Calculated properties

r²SCAN+U gives Ni(ClO4)2 in R-3 a calculated min. direct gap of 4.29 eV.
r2SCAN meta-GGA gives Sc₂Te₃ in Fddd, No. 70 (no spin) a calculated min. direct gap of 0.35 eV.
r2SCAN meta-GGA predicts that CeLiO₂ in P2₁/c, No. 14 has a calculated min. direct gap of 0.71 eV.
In the lab, PtYSb (F-43m) shows a band gap of 0.16 eV (high-temperature resistivity). HSE06 hybrid DFT gives half-Heusler PtYSb a calculated min. direct gap of 0.89 eV and a calculated electronic band gap Eg with SOC included of 0.66 eV.
HSE06 hybrid DFT predicts that Mg4ZnSe5 in R3m has a calculated min. direct gap of 3.05 eV.
When ZnAl2Se4 (I-4) is measured, the band gap is 3.5 eV (single crystal, 298 K) and the band gap is 3.52 eV (13 K, optical energy gap). HSE06 hybrid DFT gives ZnAl2Se4 in I-4 a calculated min. direct gap of 3.30 eV and a calculated electronic band gap Eg with SOC included of 3.17 eV.
HSE06 hybrid DFT gives Au₃Tm₃Sb₄ in I4̄3d, No. 220 (remark: 4f levels left out) a calculated min. direct gap of 1.16 eV and a calculated electronic band gap Eg with SOC included of 0.89 eV.
HSE06+D3 gives LiKTe in P4/nmm, No. 129 a calculated min. direct gap of 3.67 eV, a calculated electronic band gap Eg with SOC included of 3.40 eV, a D_calc of 3.53 g cm⁻³ and a signed distance to the hull of all other phases (positive above) of -69 meV per atom.